{"compound": "NbO2F", "space_group": "Cc, No. 9", "method": "HSE06+D3(BJ)", "cell volume per atom [Å3/atom]": 14}
{"compound": "V3HfCN3", "space_group": "I4mm, No. 107", "method": "HSE06", "cell volume per atom [Å3/atom]": 9}
{"compound": "Co2Sn3Si", "space_group": "Pn-3m", "method": "LDA", "cell volume per atom [Å3/atom]": 17}
{"compound": "delafossite AgInO2", "space_group": "R-3m, No. 166", "system": "+1% uniaxial strain along [11-20]", "method": "SOGGA", "cell volume per atom [Å3/atom]": 15, "observed": "unstrained AgInO2 (R-3m): volume 14.63 Å³/atom (diffraction)"}